PBEsol+DMFT predicts that Sn2VS4Se2 (C2/m) has a calculated band gap of 0.00 eV.

WC gives NiRb2F5 (P4/mmm) (FM) a calculated band gap of 0.00 eV.

PBEsol predicts that IrScSi3 (I4mm) (keeping the YIrSi3 lattice) has a calculated band gap of 0.00 eV.

sX-LDA gives C2H12F6N6Ti (C2/m) a calculated band gap of 4.04 eV.

GAM predicts that In5SbS4Te5 (P3m1) has a calculated band gap of 0.00 eV.

GW (G₀W₀@r2SCAN) predicts that PtLa4O8 (Cmmm) (keeping the La4NiO8 lattice) has a calculated band gap of 2.61 eV.

GAM gives Zr3S2Te2Se2 (P1) (P1 ordering, 67% unlike pairs) (remark: doubtful: the gap is so narrow that the bands may be crossed or inverted) a calculated band gap of 0.14 eV.

BLYP gives Ni2PdMoGe2 (P4mm) ([110]–[001] shear strain: +3.6%) a calculated band gap of 0.00 eV.

r2SCAN predicts that NiMnTe2O8 (P-3m1) (keeping the MnNiSe2O8 lattice) has a calculated band gap of 0.94 eV.

HSE06 predicts that Al2In3P5 (R3m) has a calculated band gap of 1.96 eV. In the lab, Al2In3P5 (alloy, P63mc) shows a band gap of 2.23 eV (nanostructure, 300 K, photoluminescence).

HISS predicts that Ga2ZrHf5O2 (Amm2) has a calculated band gap of 0.00 eV.

PBEsol+DMFT gives IrV7 (I4/mmm) a calculated band gap of 0.00 eV.

evGW0@r2SCAN gives CdRb2GeSe4 (I-4) a calculated band gap of 3.16 eV.

HSE06 gives Sn2HgCdCu4Se4Te4 (Amm2) a calculated band gap of 0.30 eV.

r2SCAN gives Ga3BP2Sb2 (Cm) ([100]–[010] shear strain: +1.5%) a calculated band gap of 0.00 eV.

LDA gives NbPb2AlO6 (Amm2) (keeping the ScPb2NbO6 lattice) a calculated band gap of 2.40 eV.

HSE06 predicts that MgC2 (P4_2/mnm) (+0.8% equibiaxial strain in (001)) has a calculated band gap of 3.81 eV.

HSE06 predicts that cubic perovskite TaCsO3 has a calculated band gap of 3.12 eV.

LDA predicts that ZrAu3NaSe2S2 (Cmm2) (keeping the NaAg3ZrSe2S2 lattice) (remark: doubtful: the gap is so narrow that the bands may be crossed or inverted) has a calculated band gap of 0.05 eV.

r2SCANh gives CS14 (R-3m) (1 GPa) a calculated band gap of 3.33 eV.

HSEsol predicts that OF2 (Pnma) (at 4 GPa) has a calculated band gap of 4.91 eV.

PBEsol+DMFT gives Co4MnV5 (P4/mmm) a calculated band gap of 0.00 eV.

HSE12s gives C6H18Cl2N2Pd (C2/m) a calculated band gap of 4.36 eV.

B3LYP predicts that ZnCu2SiSSe3 (Cc) has a calculated band gap of 1.97 eV.